First-principles data

[HSE06@PBE] Ba3SrTa2O9 (P-3m1, no. 164), under biaxial strain of +2% in the (11-20) plane: calculated bandgap energy = 5.15 eV
[DFT-PBEsol] manganese monophosphide (Pnma, no. 62) (remark: doubtful: the cells may be in different spin or electronic states, so their differences needn't come from the stated change): volume per atom = 11.1 A^3/atom; vs experiment: volume 12.34 Å³/atom (diffraction)
[DFT-r2SCAN] B1 sodium bromide: bulk modulus K = 23 GPa; vs experiment: bulk modulus 19.9 GPa (298 K)
[DFT-PBEsol] HfZrCrN3 (P3m1, no. 156), +0.75% uniaxial strain parallel to [1-100]: volume per atom = 10.5 A^3/atom
[PET-OMat-S (machine-learned potential)] wurtzite MgO (P63mc), +2% biaxial strain in the (11-20) plane: strain-induced change in total energy = 5.094 meV atom⁻¹, mean in-plane stress σ∥ (positive = tensile) = 3.468 GPa
[DFT-r2SCAN] TiNb2CN2 (P3m1, no. 156): density = 7.194 g/cc, average nearest-neighbor distance = 2.177 Å, a-axis lattice constant = 3.088 Å, lattice parameter c = 7.651 Å, ⟨dNN⟩ (Ti site, 6-fold coordination) = 2.162 Å
[DFT-PBEsol] ZrMoMn2Ru4 (R-3m, no. 166): volume per atom = 14.4 A^3/atom
[DFT-r2SCAN] TlCd (Pmma, no. 51), with the lattice vectors of MgCd: electronic density of states near the Fermi level (within about 0.4 eV) = 0.328 states/eV per atom
[RPBE] rhombohedral potassium metaniobate: heat of formation = -2.39 eV/atom; vs experiment: KNbO3 (orthorhombic perovskite, Amm2): formation enthalpy -1336 kJ/mol (powder, 298 K, oxide melt solution calorimetry with thermochemical cycle)
[r2SCAN+rVV10] PtSnWSe6 (P3m1), at 0.5 GPa: electronic density of states near the Fermi level (within about 0.2 eV) = 0.179 states/eV per atom
[CHGNet 0.3.0 (machine-learned potential)] Sr2TiMoO6 (P4/mmm): elastic stiffness coefficient c44 = 43.29 GPa, polycrystalline Poisson's ratio ν (Hill average) = 0.344, longitudinal sound velocity vl (polycrystalline) = 6.295 km/s, vt (polycrystal) = 3.073 km/s, Debye temperature from elastic constants = 437.6 K
[DFT-PBE] LiFe2ZnAs2 (P4mm), +1% uniaxial strain along [001] (remark: without LO-TO splitting): highest optical phonon frequency at Γ = 385 cm⁻¹
[DFT-PBEsol] Ba2ZrPbO6 (I4/m, no. 87), under biaxial strain of +0.8% in the (001) plane: (001) out-of-plane strain = -0.544 %
[SCAN] RuCo2Cu (Imm2), -4.5% uniaxial strain along [010]: electronic density of states near the Fermi level (within about 0.2 eV) = 0.811 states/eV per atom, mean Fermi velocity ⟨vF⟩ = 2.990 10⁵ m/s, spin polarisation near the Fermi level = -37.66 %, largest atomic spin magnetic moment = 1.811 Bohr magnetons
[DFT-PBE] KAgO (I4/mmm): heat of formation = -0.83 eV/atom
[DFT-PBE] Mn10Ga3As3 (P-62m): largest atomic spin magnetic moment = 3.230 Bohr magnetons